First-principles data

Task: estimate the PBEsol result for cubic BaSrAgAs (barium strontium silver arsenide) in F-43m, no. 216.
Answer: Voigt–Reuss–Hill shear modulus 24.07 GPa, Young's modulus E in the Hill approximation 59.99 GPa, C<sub>11</sub> 78.07 GPa, C<sub>12</sub> 20.03 GPa, C<sub>44</sub> 21.24 GPa and median optical transition energy 0.869 eV

In experiments on CaH2O2 (P-3m1), the shear modulus is 20.9 GPa (single crystal, Brillouin scattering), the Young's modulus is 38 GPa, the C11 is 99.28 GPa (portlandite), the C12 is 32.1 GPa (single crystal, Brillouin scattering) and the C13 is 8.4 GPa (single crystal, Brillouin scattering).
Q: What does r2SCAN+rVV10 give for trigonal CaH<sub>2</sub>O<sub>2</sub> in P-3m1, no. 164?
A: The Voigt–Reuss–Hill shear modulus is 25.20 GPa, the Young's modulus E in the Hill approximation is 63.32 GPa, the C<sub>11</sub> is 113.2 GPa, the C<sub>12</sub> is 37.13 GPa and the C<sub>13</sub> is 16.29 GPa.

Q: What does PET-OMat-S+D3(BJ) (machine-learned potential) give for LaYH2I4 in C2/m?
A: The Voigt–Reuss–Hill shear modulus is 17.48 GPa, the Young's modulus E in the Hill approximation is 43.52 GPa and the ν<sub>H</sub> is 0.245.

Task: estimate the PET-OMAD-S (machine-learned potential) result for In4Al3As6Sb in R3m.
Answer: Voigt–Reuss–Hill shear modulus 26.69 GPa, Young's modulus E in the Hill approximation 69.13 GPa, C<sub>11</sub> 97.44 GPa, C<sub>12</sub> 38.44 GPa, C<sub>13</sub> 32.13 GPa and C<sub>33</sub> 106.1 GPa

Q: What does PBEsol give for tetragonal Ca<sub>4</sub>SbSe<sub>2</sub>Cl in I4/mmm, no. 139?
A: The Voigt–Reuss–Hill shear modulus is 27.97 GPa, the Young's modulus E in the Hill approximation is 69.06 GPa, the C<sub>11</sub> is 104.5 GPa, the C<sub>12</sub> is 15.79 GPa and the C<sub>13</sub> is 16.31 GPa.

Task: estimate the r2SCAN result for cubic intermetallic Mo<sub>2</sub>CrMn in Fm-3m, no. 225 (remark: doubtful).
Answer: Voigt–Reuss–Hill shear modulus 110.8 GPa, ν<sub>H</sub> 0.323, polycrystalline longitudinal sound velocity 6.748 km/s, transverse acoustic velocity v<sub>T</sub> in polycrystalline form 3.448 km/s and elastic Debye temperature θ<sub>D</sub> 485.2 K

Q: What does PBEsol give for trigonal KTlHg<sub>2</sub>Sb<sub>2</sub> (potassium thallium mercury antimonide) in P-3m1, no. 164?
A: The Voigt–Reuss–Hill shear modulus is 12.93 GPa, the Young's modulus E in the Hill approximation is 33.14 GPa, the C<sub>11</sub> is 68.82 GPa, the C<sub>12</sub> is 37.59 GPa, the C<sub>13</sub> is 13.69 GPa and the C<sub>33</sub> is 19.55 GPa.

Task: estimate the PBEsol result for tetragonal intermetallic WPd<sub>4</sub> in I4/m, no. 87.
Answer: Voigt–Reuss–Hill shear modulus 95.57 GPa, Young's modulus E in the Hill approximation 253.7 GPa, C<sub>11</sub> 346.1 GPa, C<sub>12</sub> 175.2 GPa, C<sub>13</sub> 207.6 GPa and C<sub>33</sub> 333.9 GPa

Q: What does PET-OMAD-S (machine-learned potential) give for orthorhombic InSbTe<sub>2</sub> in Imma, no. 74?
A: The Voigt–Reuss–Hill shear modulus is 18.00 GPa, the Young's modulus E in the Hill approximation is 47.64 GPa, the highest Gamma-point phonon wavenumber of the calculated cell is 128.0 cm⁻¹, the total energy with respect to the R-3m-ordered phase is -1.317 meV/atom, the ν<sub>H</sub> is 0.323 and the polycrystalline longitudinal sound velocity is 3.186 km/s.

Q: What does PET-OMAD-S (machine-learned potential) give for trigonal CsGeBiCl<sub>6</sub> in P312, no. 149 (on the lattice of CsGeBiBr6)?
A: The Voigt–Reuss–Hill shear modulus is 1.76 GPa, the Young's modulus E in the Hill approximation is 4.75 GPa, the C<sub>11</sub> is 13.09 GPa, the C<sub>12</sub> is 9.93 GPa, the C<sub>13</sub> is 1.36 GPa and the C<sub>33</sub> is 5.63 GPa.

Task: estimate the MACE-MPA-0 (machine-learned potential) result for tetragonal Hg<sub>2</sub>MgTe<sub>3</sub> (mercury magnesium telluride) in I4/mmm, no. 139.
Answer: Voigt–Reuss–Hill shear modulus 11.41 GPa, Young's modulus E in the Hill approximation 28.90 GPa, C<sub>11</sub> 63.70 GPa, C<sub>12</sub> 35.79 GPa, C<sub>13</sub> 11.23 GPa and C<sub>33</sub> 12.68 GPa

Q: What does SevenNet-l3i5 (machine-learned potential) give for tetragonal intermetallic Ni<sub>9</sub>AuBi<sub>2</sub> in P4/mmm, no. 123?
A: The Voigt–Reuss–Hill shear modulus is 51.59 GPa, the Young's modulus E in the Hill approximation is 139.7 GPa, the C<sub>11</sub> is 213.8 GPa, the C<sub>12</sub> is 131.0 GPa, the C<sub>13</sub> is 132.3 GPa and the C<sub>33</sub> is 211.0 GPa.

Task: estimate the PET-MAD-S 1.6 (machine-learned potential) result for orthorhombic intermetallic ZrSc<sub>2</sub>Ti<sub>3</sub>Sn<sub>3</sub> in Amm2, no. 38 (remark: doubtful: it relaxed to a cell whose proportions differ from the given one's by over 8%).
Answer: Voigt–Reuss–Hill shear modulus 45.83 GPa, Young's modulus E in the Hill approximation 117.6 GPa, ν<sub>H</sub> 0.283, polycrystalline longitudinal sound velocity 5.080 km/s, transverse acoustic velocity v<sub>T</sub> in polycrystalline form 2.796 km/s and elastic Debye temperature θ<sub>D</sub> 334.1 K

Q: What does PBEsol give for orthorhombic Hg<sub>4</sub>CdSeTe<sub>4</sub> in Imm2, no. 44?
A: The Voigt–Reuss–Hill shear modulus is 14.25 GPa, the Young's modulus E in the Hill approximation is 38.54 GPa, the ν<sub>H</sub> is 0.352, the polycrystalline longitudinal sound velocity is 2.879 km/s, the transverse acoustic velocity v<sub>T</sub> in polycrystalline form is 1.376 km/s and the elastic Debye temperature θ<sub>D</sub> is 143.4 K.

Task: estimate the PET-OMAD-S (machine-learned potential) result for Rh3Au in Cmmm.
Answer: Voigt–Reuss–Hill shear modulus 113.9 GPa, Young's modulus E in the Hill approximation 295.3 GPa, ν<sub>H</sub> 0.296, polycrystalline longitudinal sound velocity 5.169 km/s, transverse acoustic velocity v<sub>T</sub> in polycrystalline form 2.783 km/s and elastic Debye temperature θ<sub>D</sub> 381.4 K

Task: estimate the EAM (force field) result for Cu3Ag in P63/mmc.
Answer: Voigt–Reuss–Hill shear modulus 16.80 GPa, Young's modulus E in the Hill approximation 47.99 GPa, C<sub>11</sub> 121.1 GPa, C<sub>12</sub> 107.1 GPa, C<sub>13</sub> 86.10 GPa and C<sub>33</sub> 216.3 GPa

Task: estimate the SevenNet-l3i5+D3(BJ) (machine-learned potential) result for cubic Ba<sub>2</sub>AlNbO<sub>6</sub> (barium aluminum niobium oxide) in Fm-3m, no. 225.
Answer: Voigt–Reuss–Hill shear modulus 91.87 GPa, Young's modulus E in the Hill approximation 232.8 GPa, C<sub>11</sub> 249.3 GPa, C<sub>12</sub> 125.1 GPa, C<sub>44</sub> 119.5 GPa and ν<sub>H</sub> 0.267

Q: What does PET-OMat-S (machine-learned potential) give for monoclinic PbSn<sub>2</sub>ZnSe<sub>4</sub> (lead tin zinc selenide) in P2/m, no. 10?
A: The Voigt–Reuss–Hill shear modulus is 17.90 GPa, the Young's modulus E in the Hill approximation is 47.95 GPa, the ν<sub>H</sub> is 0.340, the polycrystalline longitudinal sound velocity is 3.367 km/s, the transverse acoustic velocity v<sub>T</sub> in polycrystalline form is 1.659 km/s and the elastic Debye temperature θ<sub>D</sub> is 186.3 K.

Q: What does MACE-MPA-0 (machine-learned potential) give for tetragonal TiMnSe<sub>8</sub> (titanium manganese selenide) in P422, no. 89?
A: The Voigt–Reuss–Hill shear modulus is 16.49 GPa, the Young's modulus E in the Hill approximation is 41.15 GPa, the C<sub>11</sub> is 54.78 GPa, the C<sub>12</sub> is 20.20 GPa, the C<sub>13</sub> is 6.06 GPa and the C<sub>33</sub> is 70.78 GPa.

Task: estimate the PET-OMat-S (machine-learned potential) result for Mn3Nb2Ru3 in Cmmm.
Answer: Voigt–Reuss–Hill shear modulus 93.89 GPa, Young's modulus E in the Hill approximation 244.5 GPa, ν<sub>H</sub> 0.302, polycrystalline longitudinal sound velocity 5.951 km/s, transverse acoustic velocity v<sub>T</sub> in polycrystalline form 3.169 km/s and elastic Debye temperature θ<sub>D</sub> 432.1 K

Q: What does SevenNet-0 (machine-learned potential) give for orthorhombic intermetallic TaNb<sub>5</sub>Mo<sub>6</sub> in Immm, no. 71?
A: The Voigt–Reuss–Hill shear modulus is 36.54 GPa, the Young's modulus E in the Hill approximation is 104.0 GPa, the ν<sub>H</sub> is 0.423, the polycrystalline longitudinal sound velocity is 5.261 km/s, the transverse acoustic velocity v<sub>T</sub> in polycrystalline form is 1.917 km/s and the elastic Debye temperature θ<sub>D</sub> is 252.1 K.

Q: What does SevenNet-l3i5 (machine-learned potential) give for HfVCSi in R3m?
A: The Voigt–Reuss–Hill shear modulus is 74.28 GPa, the Young's modulus E in the Hill approximation is 198.2 GPa, the C<sub>11</sub> is 291.9 GPa, the C<sub>12</sub> is 144.3 GPa, the C<sub>13</sub> is 152.5 GPa and the C<sub>33</sub> is 312.8 GPa.

Experimentally, unstrained NbB2 (P6/mmm) has a Young's modulus of 539 GPa (powder).
Task: estimate the PBEsol result for hexagonal NbB<sub>2</sub> (niobium boride) in P6<sub>3</sub>/mmc, no. 194 (on the lattice of WB2) (remark: doubtful).
Answer: Voigt–Reuss–Hill shear modulus 258.5 GPa, Young's modulus E in the Hill approximation 628.3 GPa, C<sub>11</sub> 638.3 GPa, C<sub>12</sub> 164.5 GPa, ν<sub>H</sub> 0.215 and polycrystalline longitudinal sound velocity 10.09 km/s

Q: What does SevenNet-l3i5 (machine-learned potential) give for tetragonal Y<sub>4</sub>CPb<sub>2</sub> in I4/mmm, no. 139?
A: The Voigt–Reuss–Hill shear modulus is 17.79 GPa, the Young's modulus E in the Hill approximation is 48.86 GPa, the C<sub>11</sub> is 120.4 GPa, the C<sub>12</sub> is 32.89 GPa, the C<sub>13</sub> is 35.75 GPa and the C<sub>33</sub> is 130.9 GPa.